First-principles data

| Formula | Space group | System | experimental value | Functional | Remark | Result |
|---|---|---|---|---|---|---|
| ordered Al₀.₅In₀.₅Sb | P4̄m2, #115 | - | - | DFT (LDA) | - | enthalpy of mixing ΔH_mix from the F4̄3m end members AlSb and InSb 6.137 meV atom⁻¹ |
| zinc blende cuprous bromide | - | at 0.5 GPa | CuBr (F-43m) at ambient pressure: highest zone-centre phonon = 135 cm⁻¹ (77 K, inelastic neutron scattering) | DFT (PBEsol) | without LO-TO splitting | top zone-centre optical mode 149 cm⁻¹ |
| NbZrN₂ | P6̄m2, #187 | - | - | DFT (PBEsol) | doubtful | average Fermi velocity 4.322 10⁵ m/s |
| T2-MgAl2C2 | P-3m1 | -1.6% biaxial strain in the (11-20) plane | - | SCAN | - | me* 0.36 mₑ |
| cubic aluminium antimonide | - | +2.25% uniaxial strain along [111], other dimensions held | unstrained AlSb (zincblende, F-43m): electron mass = 0.39 m_e (X minimum) | optB88-vdW | - | me* 0.07 mₑ |
| rock-salt PbTe | Fm-3m | - | smallest direct gap = 0.32 eV (rocksalt, 300 K, direct) | PBE0 | - | calculated smallest direct gap 1.420 eV |
| tantalum monocarbide | P6̄2m, #189 | - | TaC (Fm-3m): plasma energy = 7.9 eV (fit to optical phase data) | DFT (r2SCAN) | - | mean density of states in a window of roughly ±0.2 eV centred on EF 0.549 states/eV per atom; Drude plasma energy ħω_p averaged over directions 2.929 eV; Drude plasma frequency for light polarized in the basal plane 2.833 eV; Drude ħω_p (c-axis component) 3.113 eV; direction-averaged resistivity scaling figure of merit (ρ0λ) 15.38 10⁻¹⁶ Ω m²; product of resistivity and electron mean free path in the ab plane 17.30 10⁻¹⁶ Ω m² |
| B2 CaCd | - | - | - | PET-OMAD-S (machine-learned potential) | - | K0 36 GPa |
| dibarium nitride | R3̄m, #166 | +1% biaxial strain in the (0001) plane | - | optB88-vdW | - | mean density of states in a window of roughly ±0.2 eV centred on EF 0.580 states/eV per atom; average Fermi velocity 2.962 10⁵ m/s; ΔE vs. the undeformed cell 1.294 meV atom⁻¹; avg. in-plane stress (+ = tension) 0.719 GPa |
| Heusler TiNi₂Sn | - | at 8 GPa | - | PET-OMAD-S (machine-learned potential) | - | K0 196 GPa |
| LiBeSb | P4/nmm | - | - | mBJ | - | calculated band gap 1.04 eV |
| TaNbC | P3m1, #156 | - | - | DFT (PBEsol) | without LO-TO splitting | top zone-centre optical mode 650 cm⁻¹ |
| TaNbSi | P3m1, #156 | - | - | DFT (PBE) | - | formation energy from the elements -0.04 eV per atom |
| dolomite (CaMgC₂O₆) | - | -2% biaxial strain in the (0001) plane | unstrained CaMgC2O6 (dolomite, R-3): thermal conductivity = 5.52 W/(m K) (298 K), thermal conductivity = 4.7 W/(m K) (single crystal, in the basal plane, 298 K), thermal conductivity = 4.3 W/(m K) (single crystal, along c, 298 K) | DFT (PBEsol) | - | lowest q = 0 optical phonon frequency ν_opt (minus sign if imaginary) 133.2 cm⁻¹; mean phonon thermal conductivity κph at a temperature of 300 K 6.899 W m-1 K-1; basal-plane (⊥ c) lattice thermal conductivity at T = 300 K 7.341 W m-1 K-1; lattice thermal conductivity κL along c at 300 K 6.016 W m-1 K-1; Tr(κL)/3 at 300 K with zero isotopic mass variance 6.939 W m-1 K-1 |
| ordered Sc₀.₅Al₀.₅N | R3m, #160 | +1.6% uniaxial strain along [1-100] | - | DFT (LDA) | - | hole effective mass mh* harmonically averaged over directions 2.086 mₑ |
| CsSbF6 | R-3 | on the lattice of CsBrF6 | - | DFT (r2SCAN) | - | calculated smallest direct gap 6.202 eV |